Simulation summary

Within DFT-LDA, Ca₂Au₂Pb (space group P4/mbm) is found to have a density of states within about 0.4 eV of the Fermi level of 0.446 states/eV per atom.

Within PET-OMat-S (machine-learned potential), CrMoN2 (space group P-3m1) is found to have a volume of 9.3 Å³/atom.

Within MACE-MPA-0 (machine-learned potential), Sr substituting for K in K2PdCl4 (space group P4/mmm) (1 in 8) is found to have a substitution energy of -2.22 eV.

Within GGA-PBE, Ga substituting for Zn in NaZnP (space group P4/nmm) (under +3% of biaxial strain in the (001) plane, 1 in 8) is found to have a lattice constant a of 4.190 Å, a lattice constant c of 6.770 Å, a mean distance from the doped site to its 4 nearest neighbours of 2.514 Å and a change in volume per atom of -0.313 %.

Within revPBE, Co2ZrSi2 (space group Fmmm) is found to have a density of states within about 0.4 eV of the Fermi level of 0.623 states/eV per atom.

Within HSE, seifertite (SiO2) (space group Pbcn) is found to have a computed band gap of 7.84 eV. As measured, SiO2 (phase not stated) has a band gap of 9.0 eV (indirect).

Within TPSS, Ta3ZrNb2N3 (space group Cm) (remark: doubtful: it includes the strain energy of another functional's geometry) is found to have an energy of mixing from TaNbN and TaZrN in the P31m structure of -14.39 meV/atom.

Within optB88-vdW, ThPd₄Al₈ (space group C2/m) is found to have a density of states within about 0.4 eV of the Fermi level of 0.344 states/eV per atom.

Sn substituting for P (site 4 of 5) in In6P5Sb (space group P1) (1 in 15) was studied in revPBE (remark: doubtful: it includes the strain energy of another functional's geometry), where its substitution energy equals 1.50 eV.

the PtCu₅ (100) surface (space group C2/m) (5.2-Å-thick slab) was studied in r²SCAN, where its work function equals 4.48 eV.

Within r2SCAN+rVV10, the LuOs₂Si₂ (100) surface (space group I4/mmm) (6.2-Å-thick slab) is found to have a work function of 4.63 eV.

A neutral C vacancy (site 2 of 2) in graphite (C) (space group P63/mmc) (36-atom cell) was studied in DFT-LDA (remark: doubtful: the moment doesn't fit the electron count, so bands are partly filled on this k-mesh), where its computed gap between filled and empty levels equals 0.000 eV.

Within GGA-PBE, GaAl₂PAs₂ (space group Imm2) is found to have an energy of formation of -0.47 eV/atom.

Si-I was studied in HSE03, where its computed widest gap near the Fermi level equals 1.045 eV and its computed gap between filled and empty levels equals 1.045 eV. Experiment gives it a band gap of 1.12 eV (cubic, 298 K).

The (10-10) surface of InAlO3 (space group P63/mmc) (8.5 Å film) was studied in MACE-MPA-0+D3(BJ) (machine-learned potential), where its surface energy equals 1.22 J/m2.

A sheet of α-GeSe (space group Pnma) (3 layers) was studied in r²SCAN, where its ionization energy equals 4.72 eV. When GeSe (orthorhombic (GeS-type, Pnma)) is measured, the ionisation energy is 5.47 eV (photoemission).

TiSiN₂O (space group Cc) was studied in GGA-PBEsol, where its shear modulus (Hill average) equals 44.30 GPa, its Young's modulus (Hill average) equals 116.9 GPa, its Poisson's ratio (Hill average) equals 0.319, its longitudinal speed of sound in a polycrystal equals 7.681 km/s and its transverse speed of sound in a polycrystal equals 3.960 km/s.

Within DFT-LDA, a neutral Mo vacancy (site 3 of 3) in WMo3S3Te5 (space group Cm) (24-atom cell) is found to have a computed gap between filled and empty levels of 0.098 eV.

V_{O}[0] (next to 1 Zr) in Pb₂ZrTiO₆ (space group Pm) (30-atom simulation cell, with respect to the elemental phases) was studied in GGA-PBEsol, where its defect formation energy equals 5.02 eV.

tetragonal Zn₂TiO₄ was studied in B3LYP, where its computed widest gap near the Fermi level equals 4.327 eV and its computed gap between filled and empty levels equals 4.327 eV. Measurements on Zn2TiO4 (cubic inverse spinel, Fd-3m) find an optical gap of 3.44 eV (direct Tauc plot, phase assigned within multiphase powder, diffuse reflectance Tauc plot).

SrZn₂Sb₂ (space group P-3m1) was studied in GGA-PBEsol, where its density of states within about 0.4 eV of the Fermi level equals 0.063 states/eV per atom.

Within r²SCAN, the TiTaSiGe (100) surface (space group Pmmn) (5.4-Å-thick slab) is found to have a density of states within about 0.2 eV of the Fermi level of 0.745 states/eV per atom.

V_{P}[0] in KSnP (space group P6₃mc) (periodic cell with 24 atoms) was studied in GGA-PBEsol, where its computed gap between filled and empty levels equals 0.000 eV.

Within r²SCAN, In_{Hf} in Hf₂TiS₆ (space group P-3m1) (x_In = 12.5%) (remark: doubtful) is found to have a net spin moment of the cell of 0.002 μB and a largest spin moment on one atom of 0.000 μB.

Within rSCAN, an atomically thin sheet of Ga₄Te₂SeS (remark: doubtful) is found to have an ionization energy of 5.88 eV.

Within GGA-PBE, Ca₂SiCO₆ (space group R32) is found to have a bulk modulus of 69 GPa.

A neutral Si vacancy in SiC (space group P63/mmc) (48-atom cell, Si-rich) was studied in SevenNet-0 (machine-learned potential), where its defect formation energy equals 1.03 eV.

A slab cut parallel to the (001) plane of AlAs (~8 Å thick) was studied in optB88-vdW, where its density of states within about 0.2 eV of the Fermi level equals 0.556 states/eV per atom.

As_{S} (next to 2 Cd and 2 Zn) in CdZn₂S₃ (space group I-4m2) (1 of 15 replaced) was studied in r²SCAN, where its lattice constant a equals 3.894 Å, its lattice constant c equals 17.05 Å, its mean distance from the doped site to its 4 nearest neighbours equals 2.507 Å and its change in volume per atom equals 0.856 %.

Within r²SCAN, bcc Ni is found to have an elastic constant C11 of 159.9 GPa, an elastic constant C12 of 243.8 GPa, an elastic constant C44 of 172.7 GPa and a largest spin moment on one atom of 0.625 μB. In experiments on Ni (Fm-3m), the ordered moment is 0.62 μB (for Ni, neutron scattering).

Within HSEsol, the rutile TiO₂ (100) surface (space group P4₂/mnm) (9.2-Å-thick slab) is found to have an ionization energy of 8.82 eV. Experimentally, TiO2 (P42/mnm) has an ionisation energy of 8 eV ((110) face).

the Ga₄AlP₅ (100) surface (space group Imm2) (3.9-Å-thick slab) was studied in GGA-PBE, where its computed band gap equals 2.00 eV.